Hf3GaN (Cmcm) was studied in DFT-r2SCAN, where its atomic volume equals 16.3 Å3/atom.
ZrYF₇ (P2₁, no. 4) was studied in r2SCAN0, where its atomic volume equals 15.3 Å3/atom.
Within B3LYP, AlKTe₂ (I4/mcm, no. 140) is found to have an atomic volume of 35.4 Å3/atom.
TiSe₂ (P6̄m2, no. 187) was studied in r2SCAN+rVV10, where its atomic volume equals 22.1 Å3/atom. As measured, TiSe2 (P-3m1) has a volume of 21.60 Å³/atom (diffraction).